Crystal  Symmetry  Case  Functional  Remark  Cell volume per atom [Å³ per atom]  experiment
LaGa2  No. 191  -  DFT-PBEsol  -  23.1  volume = 23.72 Å³/atom (293 K, diffraction)
In2AlN3  No. 44  -  PET-OMat-S (machine-learned potential)  -  14.0  -
Y2PS  No. 123  -  DFT-PBEsol  -  21.2  -
half-Heusler LiZnAs  F-43m  -  PBEsol+D3  -  16.6  -
graphite (C)  P63/mmc  +1.2% biaxial strain in the (0001) plane  r2SCAN+rVV10  -  9.0  unstrained C (P63/mmc): volume = 8.82 Å³/atom (diffraction)
TiAgAl2  No. 123  -  EAM (force field)  doubtful: it relaxed to a cell whose proportions differ from the given one's by over 8%  17.3  -
ScInN2  No. 123  -  DFT-PBEsol  -  11.9  -
Sr2NI  No. 166  -  DFT (LDA)  -  25.1  volume = 26.83 Å³/atom (diffraction)